First-principles data

According to PBEsol, NiAs-type titanium monoarsenide (112̄0) (space group P6₃/mmc) (d_slab = 3.6 Å) has an average nearest-neighbor distance of 2.480 Å, an extent of the slab's atomic coordinates along the surface normal of 2.372 Å and a shortest interatomic distance of 2.480 Å.

According to PBE, L11 CuNi (101̄0) (d_slab = 5.1 Å) (remark: doubtful) has a net magnetic moment μ of 0.2 μB per atom.

At the PBE level, InAgKCsCl₆ (space group F4̄3m) (remark: doubtful: it includes the strain energy of another functional's geometry) shows a formation energy of -1.4 eV per atom.

According to PBEsol, a neutral H interstitial in HfZr3O8 (space group I-42m) (24-atom cell) has a calculated largest E_g near the Fermi energy of 3.632 eV and a calculated electronic gap between occupied and empty levels of 0.000 eV.

According to LDA+U, nitrogen incorporated on the oxygen sublattice (NO) (site 3 of 3) in n = 2 Ruddlesden–Popper Ti₂Sr₃O₇ (14.3% N-doped) has a total spin moment per cell of 1 Bohr magnetons and a largest single-site spin moment (m_max) of 0.472 Bohr magnetons.

According to GFN1-xTB (tight binding), SnCSi22 (space group Amm2) has a hole effective mass m_h* harmonically averaged over directions of 0.359 mₑ, an isotropic shear modulus μ (Hill approximation) of 47.68 GPa, a Hill-averaged Young's modulus of 121.3 GPa, a Γ-point frequency of the computational cell's topmost phonon branch of 494.3 cm^-1, a mixing enthalpy with respect to Pmm2 SnSi₁₁ and Pmm2 CSi₁₁ of -4.759 meV per atom and an isotropic Poisson ratio (VRH) of 0.272.

According to PBEsol, a neutral Te interstitial in rock-salt CaTe (space group Fm-3m) (32-atom cell) has a largest displacement magnitude among host-lattice atoms of 1.271 Å.

At the PET-OMat-S (machine-learned potential) level, iron incorporated on the molybdenum sublattice (FeMo) in MoHfSi₂C₄ (space group P3m1) (1 of 4 replaced) shows an energy of substitution of 0.2 eV.

At the LDA level, ordered In₀.₆Ga₀.₄P₀.₆As₀.₄ (010) (space group Imm2) (d_slab = 8.1 Å) shows an ionization potential of 5.2 eV.

At the PBE level, antimony incorporated on the silicon sublattice (SbSi) (next to 4 Si) in ordered Si₀.₅Ge₀.₅ (space group P6̄m2) (1 of 16 replaced) shows an energy of substitution of 0.7 eV.

At the PBEsol level, plumbous fluoride (001) (space group P4₁2₁2) (d_slab = 6.0 Å) shows an electron affinity (EA) of 2.1 eV.

At the PBEsol level, the neutral tin vacancy (VSn) in HfSnO₄ (space group Cmmm) (24-site supercell) shows a calculated largest E_g near the Fermi energy of 2.623 eV and a calculated electronic gap between occupied and empty levels of 0.000 eV.

In experiments on bulk GaPO4 (P3121), the band gap is 7.1 eV. According to PW91, gallium(III) phosphate (100) (space group I4̄) (d_slab = 7.4 Å) has a calculated smallest valence-to-conduction band gap at the same k-point of 3.253 eV.

At the PBE level, TiGeSi (110) (space group F222) (d_slab = 4.3 Å) (remark: doubtful) shows an electron work function of 3.9 eV.

At the PBEsol level, aluminum incorporated on the hafnium sublattice (AlHf) in hafnium(IV) silicate (space group F4̄3m) (1 of 4 replaced) shows a total spin moment per cell of 1 Bohr magnetons and a largest single-site spin moment (m_max) of 0.118 Bohr magnetons.

At the PBEsol level, ordered Cd₀.₇₅Hg₀.₂₅Te (space group P3m1) shows a calculated electronic gap between occupied and empty levels of 0.091 eV.

At the PBE level, hcp elemental potassium (0001) (space group P6₃/mmc) (d_slab = 3.9 Å) shows a density of states within about 0.2 eV of the Fermi energy of 0.769 states/eV per atom.

According to PBE, lithium tetrathiophosphate (100) (space group I4̄2m) (d_slab = 8.4 Å) has an average nearest-neighbor distance of 2.171 Å, an extent of the slab's atomic coordinates along the surface normal of 8.197 Å and a shortest interatomic distance of 2.024 Å.

At the PBEsol level, neutral hydrogen in an interstitial position (Hᵢ) in trititanium aluminide (space group P6₃/mmc) (24-site supercell) shows a largest displacement magnitude among host-lattice atoms of 0.024 Å.

According to PET-OMAD-S (machine-learned potential), the (11-20) surface of Ti4CN3 (space group R-3m) (7.5 Å film) has a surface energy of 3.3 J m-2.

At the PBE+D3(BJ) level, InBiMnTe₄ (space group R3m) shows a net magnetic moment μ of 0.7 μB per atom.

According to PBE+D3(BJ), a sheet of W2HfMoS4Se4 (space group Pm) (1 layer) has a calculated bandgap of 0.0 eV.

At the PBEsol level, InAgCs₂BrCl₅ (space group I4mm) shows a formation energy of -1.4 eV per atom.

According to PBEsol, FeAsCl (space group Pmn2₁) has an average volume per atom of 16 A^3/atom.

At the PW91 level, LaLi₄Rb (space group P6/mmm) shows a density of states within about 0.2 eV of the Fermi energy of 0.875 states/eV per atom.

At the PET-OMat-S (machine-learned potential) level, the neutral rubidium vacancy (VRb) in Sn₂RbKO₃ (space group R3̄m) (relative to the pure elements, supercell of 28 atoms) shows an energy of formation of 2.0 eV.

At the r2SCAN level, Sc8AlInN10 (space group P-1) (remark: doubtful: it includes the strain energy of another functional's geometry) shows a formation energy of -1.9 eV per atom.

According to PBE, KRb₂F₃ (space group C2/c) (remark: doubtful) has a hole effective mass m_h* harmonically averaged over directions of 2.731 mₑ.

Experimentally, PbCl2 (Pnma) has a volume of 25.91 Å³/atom (diffraction). According to PBEsol, plumbous chloride (space group Fm3̄m) has an average volume per atom of 28 A^3/atom.

At the PBE level, ordered Mg₀.₈₇₅Zn₀.₁₂₅S₀.₇₅Se₀.₁₂₅Te₀.₁₂₅ (space group Cm) shows a conduction-band effective mass of 0.23 mₑ.

At the PBEsol level, ordered CdS₀.₅Se₀.₅ (112̄0) (space group P3m1) (d_slab = 6.3 Å) shows a surface energy of 0.4 J m-2.

When MoSi2 (I4/mmm) is measured, the formation enthalpy is -31.48 kcal/mol (298 K). According to SevenNet-l3i5 (machine-learned potential), α-MoSi2 (space group I4/mmm) has a formation energy of -0.5 eV per atom.